When L21 Ni₂HfAl is calculated with PBE0, the net magnetic moment is 0.00 μB/atom.

We ran DFT-LDA on chalcopyrite zinc germanium diarsenide [I-42d] and found that its bulk modulus is 74 GPa.

In the lab, Tl3TaS4 (I-43m) shows an optical gap of 2.6 eV (optical transmittance edge). We ran CAM-B3LYP on Tl3TaS4 [I-43m] (on the r2SCAN+rVV10 structure) and found that its calculated least direct gap is 5.86 eV.

Measurements on CuWO4 (P-1) find a bulk modulus of 139 GPa (triclinic cuproscheelite, high-pressure powder x-ray diffraction). When triclinic cupric tungstate is calculated with BEEF-vdW, Reuss's bound, as under hydrostatic pressure, the bulk modulus is 38 GPa.

Experiment gives Sb2S3 (Pnma) a formation enthalpy of -36 kcal/mol (298 K). When stibnite antimony(III) sulfide is calculated with r²SCAN, the formation energy is -0.31 eV/atom.

When CaTe₂O₅ [P2₁/c] is calculated with r2SCAN+rVV10, the lattice constant a is 9.366 Å, the lattice constant b is 5.649 Å, the lattice constant c is 11.037 Å and the cell angle β is 115.16 degrees.

When half-Heusler TiNiSb is calculated with rev-vdW-DF2, the net magnetic moment is 0.00 μB/atom.

As measured, Pd2TiSn (Fm-3m) has a = 6.335 Å (cubic MnCu2Al-type full Heusler, 300 K, powder XRD). We ran vdW-DF3-opt2 on Heusler Pd2TiSn [Fm-3m] and found that its lattice constant a is 6.418 Å.